Calculated properties

We ran DFT-r2SCAN on CaSe3 (Pc) and found that its bulk modulus is 36 GPa.

We ran DFT-PBEsol on scandium aluminate (ScAlO3) (R-3c) and found that its volume is 9.4 Å³ per atom. When ScAlO3 (Pnma) is measured, the volume is 9.30 Å³/atom (283 K, diffraction).

We ran DFT-r2SCAN on YbHgSn (P63mc) and found that its lowest optical phonon at the zone centre (negative if imaginary) is 52.52 cm⁻¹.

We ran DFT-r2SCAN on AgC2K (P4/mmm) and found that its density is 2.965 g/cm³, its mean distance to the nearest neighbour is 1.895 Å and its mean distance from K to its 8 nearest neighbours is 3.070 Å.

When C3NbTiW (Cm) is calculated with DFT-HSE06, the density of states within about 0.2 eV of the Fermi level is 0.483 states/eV per atom.

We ran Stillinger-Weber (force field) on Cd4SSe2Te (Pm) and found that its volume is 28.4 Å³ per atom.

We ran DFT-r2SCAN on LiBSe2 (I-42d) (at 4.5 GPa) and found that its lowest optical phonon at the zone centre (negative if imaginary) is 95.21 cm⁻¹, its mean electronic relative permittivity is 5.910, its long-wavelength refractive index (mean over directions) is 2.431 and its birefringence (extraordinary less ordinary index) is -0.004.

When Bi4SeTe5 (C2/m) is calculated with DFT-r2SCAN (remark: doubtful: the gap is so narrow that the bands may be crossed or inverted), the computed smallest direct gap is 0.228 eV.

When Sn5Ge4Si3 (P3m1) is calculated with WC (remark: doubtful: it includes the strain energy of another functional's geometry), the formation energy is 0.13 eV per atom.

When B2PtRh (I-4m2) (at 3 GPa) is calculated with DFT-r2SCAN, the lowest optical phonon at the zone centre (negative if imaginary) is 120.3 cm⁻¹.

When AlInO8V2 (C2/m) is calculated with AM05, the formation energy is -2.43 eV per atom.

When ZnCdGa4O8 (F-43m) is calculated with DFT-r2SCAN, the mean electron effective mass is 0.24 electron masses.